Computed values

## ordered In0.25Ga0.75As (space group P-43m, no. 215)
r²SCAN results
computed smallest valence-to-conduction band gap at the same k-point: 0.560 eV
measured: In0.25Ga0.75As (alloy, F-43m): band gap = 1.18 eV (film, strained on GaAs, optical measurement)

## rutile zinc fluoride (space group P4_2/mnm, no. 136)
HSE06 results
computed smallest valence-to-conduction band gap at the same k-point: 5.957 eV
measured: band gap = 7.0 eV

## NaLiNb2O6 (space group R3), +1.5% shear strain between [0001] and [11-20]
PBE0 results
computed smallest valence-to-conduction band gap at the same k-point: 5.306 eV

## ordered Mg0.5Zn0.5O (space group R-3m, no. 166), +2% [1-100] uniaxial strain
PBE results
computed smallest valence-to-conduction band gap at the same k-point: 2.639 eV
measured: Mg0.5Zn0.5O (alloy, P63mc): band gap = 4.5 eV (film)

## LaYO3 (space group P3m1), -1.2% biaxial strain in the (0001) plane
GW (G0W0 from PBE) results
computed smallest valence-to-conduction band gap at the same k-point: 6.052 eV

## CuBS2 (space group I-42d), -0.5% biaxial strain in the (001) plane
LDA results
computed smallest valence-to-conduction band gap at the same k-point: 1.709 eV
measured: CuBS2 (I-42d): optical gap = 3.61 eV (at an unstated temperature, by diffuse reflectance, on a powder)

## 1T-tin disulfide, under 3 GPa pressure
HSE06 results
computed smallest valence-to-conduction band gap at the same k-point: 2.235 eV
measured: SnS2 (P-3m1) at ambient pressure: smallest direct gap = 2.88 eV (optical measurement)

## TaNbO5 (space group Pm, no. 6)
GW (G0W0 from PBE) results
computed smallest valence-to-conduction band gap at the same k-point: 4.176 eV